Simulation summary

HSE06 hybrid DFT run on hexagonal Ca4N2ClI [P-6m2, #187], -2% strain applied along the [11-20] axis finished: volume per atom = 20.7 Å³/atom
r2SCAN meta-GGA run on HfZrO4 [Pmn21] finished: volume per atom = 9.9 Å³/atom
r2SCAN meta-GGA run on hexagonal HfTiCSb [P63mc, #186] finished: volume per atom = 16.1 Å³/atom
r²SCAN+SOC run on orthorhombic InGaNAs [Pmn21, #31] finished: volume per atom = 18.7 Å³/atom
HSE06 hybrid DFT run on rhombohedral Hg2Zn3STe4 [R3m, #160] finished: volume per atom = 29.6 Å³/atom
r2SCAN meta-GGA run on trigonal YCu3Sb2 [P-3m1, #164] finished: volume per atom = 19.1 Å³/atom
optB88-vdW run on Li2BaCaAs2 [P-3m1] finished: volume per atom = 23.7 Å³/atom
MS0 run on trigonal GaAl2P3 [P3m1, #156], under 8 GPa finished: volume per atom = 19.0 Å³/atom
r²SCAN+SOC run on In3Al2AsSb4 [R3m] finished: volume per atom = 31.4 Å³/atom
r2SCAN meta-GGA run on orthorhombic Li2MgCl2Br2 [Cmmm, #65] finished: volume per atom = 21.5 Å³/atom
PET-OMat-S (machine-learned potential) run on hexagonal Cu2SnSb [P-6m2, #187] finished: volume per atom = 19.5 Å³/atom
r²SCAN+SOC run on orthorhombic ordered Sn0.2Ge0.4Si0.4 [Imm2, #44] finished: volume per atom = 23.9 Å³/atom
HSE12s run on rhombohedral MgScCu3Ag [R3m, #160] finished: volume per atom = 16.2 Å³/atom
MS1 run on rhombohedral SrNiSi2 [R-3m, #166] finished: volume per atom = 19.1 Å³/atom
MS-PBEl run on hexagonal Sc2GeO [P63/mmc, #194] finished: volume per atom = 15.3 Å³/atom
DFT (PBEsol) run on Ba2AuAs [Fm-3m] finished: volume per atom = 30.3 Å³/atom
HSEsol run on Pd4Au [Immm], +1.5% biaxial strain in the (010) plane finished: volume per atom = 15.0 Å³/atom
DFT (PBEsol) run on monoclinic KRb3AuICl2 [Pm, #6] finished: volume per atom = 38.4 Å³/atom
DFT (PBEsol) run on In3PAs2 [Imm2] finished: volume per atom = 27.2 Å³/atom
DFT (PBEsol) run on tetragonal MoCo [P4/mmm, #123], -2% isotropic strain within the (001) plane finished: volume per atom = 12.2 Å³/atom
PET-OMat-S (machine-learned potential) run on ScRhPt2 [P4/mmm] finished: volume per atom = 15.7 Å³/atom
PET-OMat-S (machine-learned potential) run on monoclinic copper iron disulfide [C2, #5] finished: volume per atom = 17.7 Å³/atom [lab value: CuFeS2 (I-42d): volume = 18.22 Å³/atom (diffraction)]
DFT (PBEsol) run on orthorhombic nickel monogermanide, +2% strain applied along the [001] axis finished: volume per atom = 13.2 Å³/atom [lab value: unstrained NiGe (Pnma): volume = 13.40 Å³/atom (diffraction)]
rSCAN run on cubic Ir3Rh [Pm-3m, #221] finished: volume per atom = 14.1 Å³/atom